* MgRhSi (space group P$\bar{6}$2m), keeping the MgRhGa lattice: TM average DOS within approximately ±0.2 eV of the Fermi level 0.395 states/eV per atom
* Al2Se2S (space group Cm): rVV10 CBM effective mass 0.23 m_e
* CaAu$_{2}$Sn$_{2}$ (space group I4/mmm): r2SCAN meta-GGA computed E$_{g}$ 0.00 eV
* MgHgZnCdTe4 (space group Cm), -3% biaxial strain in the (010) plane, other dimensions held: DFT (PBEsol) (remark: without LO-TO splitting) highest Γ-point phonon frequency 277 cm^-1
* potassium tetrafluoroaurate (space group I4/mcm): DFT-LDA computed lowest direct bandgap 2.098 eV
* Cu2ZnPbS4 (space group I-42m): PET-OMAD-S (machine-learned potential) atomic volume 20.1 Å^3/atom
* Y2NO (space group C2/m): HSE06 hybrid DFT atomic volume 14.1 Å^3/atom
* Sr$_{2}$P$_{2}$O$_{2}$S$_{3}$ (space group C2/m): RS-DDH computed E$_{g}$ 1.45 eV
* Re3Si (space group Pm-3n): r2SCAN meta-GGA atomic volume 14.2 Å^3/atom
* BN (space group P63/mmc), started as NiAs type: GFN1-xTB (tight binding) atomic volume 5.6 Å^3/atom; vs observed: BN (F-43m): volume 5.91 Å³/atom (diffraction)
* V$_{3}$Hg (space group Pm$\bar{3}$n): HSE06 hybrid DFT average DOS within approximately ±0.2 eV of the Fermi level 0.391 states/eV per atom, degree of spin polarisation around E$_{F}$ 18.76 %, highest spin moment of any atom 0.866 μB
* YRhCuZn (space group F$\bar{4}$3m): SevenNet-0 (machine-learned potential) bulk elastic modulus 100 GPa
* Cu$_{6}$Zn$_{2}$N (space group Fm$\bar{3}$m): r2SCAN meta-GGA ρ(300 K) 58.3 micro-ohm cm
* Cs$_{3}$RbAs$_{4}$H$_{4}$ (space group P1), at a pressure of 3 GPa: HSE06 hybrid DFT computed lowest direct bandgap 1.129 eV
* Ga$_{3}$AlP$_{3}$Sb (space group R3m): PET-OMAD-S (machine-learned potential) bulk elastic modulus 70 GPa
* AlB3Sb2As2 (space group Cm): DFT (PBEsol) (remark: without LO-TO splitting) highest Γ-point phonon frequency 620 cm^-1
* CdAg$_{3}$ (space group P$\bar{6}$m2): MS-PBEl (remark: doubtful) average Fermi velocity 11.75 10⁵ m/s
* GeSe$_{2}$O$_{6}$ (space group P2$_{1}$/c), under biaxial strain of +1% in the (100) plane, other dimensions fixed: HSE06+BSE exciton binding energy (lowest direct state) 0.826 eV, energy of the lowest optically active exciton 4.997 eV, RI at 589 nm (incl. excitons) 1.951
* magnesium metavanadate (space group C2/m), under biaxial strain of -2.4% in the (010) plane, other dimensions fixed: HSE06 hybrid DFT computed E$_{g}$ 4.36 eV
* Sr2AuZn (space group Amm2): SCAN (remark: doubtful: it includes the strain energy of another functional's geometry) E$_{f}$ -0.60 eV atom⁻¹
* GeBi$_{4}$STe$_{6}$ (space group P$\bar{3}$m1): rVV10 lowest optical phonon frequency at Γ (imaginary shown as negative) 14.91 cm^-1
* Ti3Cd2 (space group R-3m), on the lattice of Ti3Al2: PET-OMat-S (machine-learned potential) lowest optical phonon frequency at Γ (imaginary shown as negative) 124.2 cm^-1
* Zr3N4 (space group R-3m): r2SCAN meta-GGA a-axis lattice constant 3.434 Å, unit-cell edge length c 25.36 Å, density ρ 6.339 g/cm3, average nearest-neighbor distance ⟨d$_{NN}$⟩ 2.152 Å, shortest bond length from Zr to its first coordination sphere 2.052 Å, largest Zr–ligand distance in the first coordination shell 2.286 Å; vs observed: Zr3N4 (cubic (c-Zr3N4), I-43d): density 7.15 g/cm³
* Sc$_{3}$SeS$_{2}$ (space group Immm): MACE-MPA-0 (machine-learned potential) E$_{f}$ -1.78 eV atom⁻¹
* LiSr$_{2}$AgO$_{4}$ (space group P4/mmm), uniaxially strained by -1.5% along [001]: AM05 (remark: without LO-TO splitting) highest Γ-point phonon frequency 566 cm^-1
* VRuF$_{6}$ (space group R$\bar{3}$): DFT (PBEsol) S-wave velocity of the polycrystalline material 2.758 km s⁻¹, Θ$_{D}$ (elastic) 390.3 K
* Ta$_{4}$NiIr$_{7}$ (space group C2/m): r2SCAN meta-GGA (remark: without LO-TO splitting) highest Γ-point phonon frequency 208 cm^-1
* Lu$_{2}$Co$_{2}$Al (space group Immm): SevenNet-l3i5 (machine-learned potential) bulk elastic modulus 98 GPa
* RuAlCl$_{6}$ (space group R$\bar{3}$m), +2% strain along [0001], no Poisson relaxation: HSE06 hybrid DFT (remark: not the ground state) net spin moment 0.00 μB per atom
* ZrLiSi (space group P-6m2): r2SCAN meta-GGA atomic volume 16.1 Å^3/atom
* NbV2In3 (space group C2/m): DFT (PBEsol) computed E$_{g}$ 0.00 eV
* PdZn$_{2}$ (space group P$\bar{3}$m1): HSE06 hybrid DFT atomic volume 15.0 Å^3/atom